Calculated properties

LiH [Fm-3m]
functional: r²SCAN
calculated minimum direct band gap: 3.630 eV

SnZn3O4 [C2/m]
functional: B3LYP
calculated minimum direct band gap: 2.561 eV

BaPbZrNbO6 [P4mm], at p = 5 GPa
functional: DFT-LDA
calculated band gap: 0.00 eV

LiBiSe2 [P4mm]
functional: GGA-PBE
V/N: 25.7 Å³/atom

Li2TaNbO6 [C2/m], under uniaxial strain of +2.4% in the [100] direction
functional: HSE06@PBE
calculated minimum direct band gap: 5.810 eV

Hf3Cu4Ge2 [P-62m], +3.6% uniaxial strain along [11-20]
functional: r²SCAN
V/N: 15.6 Å³/atom

NiCu [P-6m2]
functional: DFT-LDA
remark: doubtful
D(E) averaged from about 0.2 eV below to about 0.2 eV above EF: 0.779 states/eV per atom

Ti3Hf2C2N3 [Imm2], (001)-plane biaxial strain: +1%
functional: r²SCAN
D(E) averaged from about 0.2 eV below to about 0.2 eV above EF: 0.329 states/eV per atom
E_strain: 3.779 meV/atom
mean in-plane stress σ∥ (positive = tensile): 5.867 GPa

Mg4CuO5 [I4/m]
functional: MACE-MPA-0 (machine-learned potential)
Hill-averaged shear modulus GH: 80.06 GPa
Hill Young's modulus EH: 205.1 GPa
C11: 241.7 GPa
C12: 113.6 GPa
C13: 111.3 GPa
C33: 248.2 GPa

InGaAl2As2Sb2 [Pm]
functional: GGA-PBEsol
remark: doubtful: it includes the strain energy of another functional's geometry
formation energy per atom: -0.20 eV per atom

GeSi2N4 [Pm], +3% biaxial strain in the (001) plane
functional: GGA-PBE
calculated minimum direct band gap: 3.187 eV

MoSi [Cmmm], on the lattice of TiSi
functional: GGA-PBEsol
nearest-neighbor distance averaged over all atoms: 2.623 Å
average distance from the Mo site to its 12 nearest neighbors: 2.721 Å

W3Mo5N8 [P-6m2], at p = 8 GPa
functional: r²SCAN
D(E) averaged from about 0.4 eV below to about 0.4 eV above EF: 0.351 states/eV per atom

CsYMoWO8 [P3m1]
functional: GGA-PBE
remark: doubtful
hole effective mass (harmonic mean over directions): 3.762 mₑ

Al5BN6 [P3m1], at p = 5 GPa
functional: rev-vdW-DF2
calculated band gap: 4.43 eV

CdZnSe2 [P3m1]
functional: PBEsol+D3
hole effective mass (harmonic mean over directions): 0.210 mₑ
Hill-averaged shear modulus GH: 16.68 GPa
Hill Young's modulus EH: 46.02 GPa
C11: 83.24 GPa
C12: 51.98 GPa

AlGaP2 [P3m1]
functional: PBE+D4
hole effective mass (harmonic mean over directions): 0.317 mₑ

α-titanium [P6_3/mmc], under uniaxial strain of +0.75% in the [0001] direction
functional: PET-OMAD-S (machine-learned potential)
remark: without LO-TO splitting
highest-frequency Γ mode without LO–TO splitting: 216 cm^-1

cubic gallium monoarsenide
functional: PBE+D4
Hill-averaged shear modulus GH: 42.85 GPa
Hill Young's modulus EH: 106.7 GPa
C11: 108.8 GPa
C12: 50.35 GPa
C44: 55.39 GPa
measured: shear modulus = 46.6 GPa, Young's modulus = 118 GPa, C11 = 119 GPa (cubic, 298 K), C12 = 53.7 GPa (single crystal, 298 K), C44 = 59.4 GPa (at room temperature, on a single crystal)

NiZnGa4 [C2/m], -1.5% biaxial strain in the (001) plane
functional: GGA-PBEsol
calculated band gap: 0.00 eV

Hf2CO2 [I-4m2], at 3 GPa
functional: GGA-PBE
V/N: 14.4 Å³/atom

vacancy-ordered double perovskite cesium chlorostannate
functional: GGA-PBE
formation energy per atom: -1.56 eV per atom

Sr2TiNbO6 [P4/mmm], under uniaxial strain of +1.6% in the [001] direction
functional: MACE-MPA-0 (machine-learned potential)
V/N: 13.1 Å³/atom

BaCaMgTeO6 [F-43m]
functional: r²SCAN
calculated minimum direct band gap: 3.396 eV